Calculated properties

formula, symmetry, measured, theory, volume [Å^3/atom]
BaIrP₂O₈, #12, -, r2SCAN+rVV10, 13
Zn₃GeO₅, #29, -, r2SCAN meta-GGA, 13
RuSr₂IO₆, #2, -, r2SCAN meta-GGA, 15
BiAlMnSc₂, #26, -, r2SCAN+rVV10, 21
Pt₂HfMgSb₂, #115, -, r2SCAN+rVV10, 21
ScZnN, #129, -, r2SCAN meta-GGA, 12
Ag₄BaO₃, #63, -, r2SCAN meta-GGA, 18
Ti₂SiN₄, #115, -, r2SCAN meta-GGA, 10
bismuth(III) oxide, #152, Bi2O3 (P-421c): volume 16.88 Å³/atom (diffraction), r2SCAN meta-GGA, 19
β-sodium aluminate, -, -, r2SCAN+rVV10, 12
Sr3WCr2MnCu2, P-3m1, -, r2SCAN meta-GGA, 26
Mn3Fe3Si2B, P-62m, -, r2SCAN meta-GGA, 11
ZrRe4B5, Cmcm, -, r2SCAN meta-GGA, 11
Nb₆C, #12, -, r2SCAN meta-GGA, 17
Ca2ZrO3, Pm, -, r2SCAN meta-GGA, 14
Tl₃Co₄Lu₃, #65, -, r2SCAN meta-GGA, 20